With LDA, we obtain for tetragonal Fe2PtNi9 (space group P4/mmm) (uniaxially strained by +2% along [100]) a calculated band gap of 0.0 eV.

With GFN1-xTB (tight binding), we obtain for tetragonal ordered GaP0.2As0.8 (space group I-4) an atomic volume of 24 Å^3/atom.

Calculations on rhombohedral Sb (space group R-3m) (+0.5% uniaxial strain along [11-20]) with GGA-PBE yield an atomic volume of 32 Å^3/atom. In experiments on unstrained Sb (R-3m), the volume is 29.96 Å³/atom (4 K, diffraction).

With GGA-PBE, we obtain for trigonal Ba2SrTi3O9 (space group P3m1) (uniaxially strained by -2% along [1-100]) an atomic volume of 13 Å^3/atom.

With GGA-PBE, we obtain for rhombohedral Zn3InAlO6 (space group R3m) a lattice parameter a of 3.295 Å, a c lattice constant of 41.89 Å, a mass per unit volume of 5.489 g/cc and an average nearest-neighbour interatomic distance of 1.977 Å.

Calculations on monoclinic ZrW2TiSi4 (space group Pm) with GGA-PBE (remark: doubtful: it includes the strain energy of another functional's geometry) yield a ΔE_f of -0.4 eV per atom.

With PET-OMat-S (machine-learned potential), we obtain for wurtzite mercury telluride (space group P6_3mc) (in the CdTe lattice) a G_VRH of 12.40 GPa, an E_Hill of 33.01 GPa, a second-order elastic constant C11 of 51.12 GPa, a second-order elastic constant C12 of 28.46 GPa, a second-order elastic constant C13 of 18.65 GPa and a second-order elastic constant C33 of 58.99 GPa. When unstrained HgTe (F-43m) is measured, the shear modulus is 14.6 GPa (290 K, Hill average from single-crystal stiffnesses) and the Young's modulus is 39.4 GPa (290 K, Hill average from single-crystal stiffnesses).

Calculations on monoclinic ordered Zr0.125Ti0.875N (space group C2/m) (biaxially strained by -0.5% in the (001) plane) with vdW-DF-C09 yield a calculated band gap of 0.0 eV.

Calculations on cubic barium titanate (space group Pm-3m) (biaxially strained by +1.5% in the (110) plane) with rigid-ion Morse (force field) yield an atomic volume of 13 Å^3/atom. Experimentally, unstrained BaTiO3 (Pm-3m) has a volume of 12.87 Å³/atom (diffraction).

With r2SCAN+D3(BJ), we obtain for wurtzite CdSe (space group P63mc) a second-order elastic constant C33 of 83.56 GPa, a second-order elastic constant C44 of 12.37 GPa, a Poisson's ratio (Voigt–Reuss–Hill average) of 0.377, a polycrystalline longitudinal sound velocity of 3.607 km/s, a S-wave velocity of the polycrystalline material of 1.602 km/s and a Debye temperature derived from elastic moduli of 176.4 K. In experiments on CdSe (P63mc), the C33 is 83.6 GPa (single crystal, 298 K), the C44 is 13.2 GPa, the Poisson's ratio is 0.37, the longitudinal speed of sound is 3.86 km/s (single crystal, 300 K, piezoelectrically active mode), the transverse speed of sound is 1.622 km/s (polycrystal, 295 K, ultrasonic pulse-echo) and the Debye temperature is 181 K.

Calculations on monoclinic ordered NbAs0.25P0.75 (space group C2) with SevenNet-0 (machine-learned potential) yield a ΔE_f of -0.9 eV per atom.

Calculations on tetragonal Ga3PAs2 (space group I-4m2) with LDA yield an atomic volume of 21 Å^3/atom.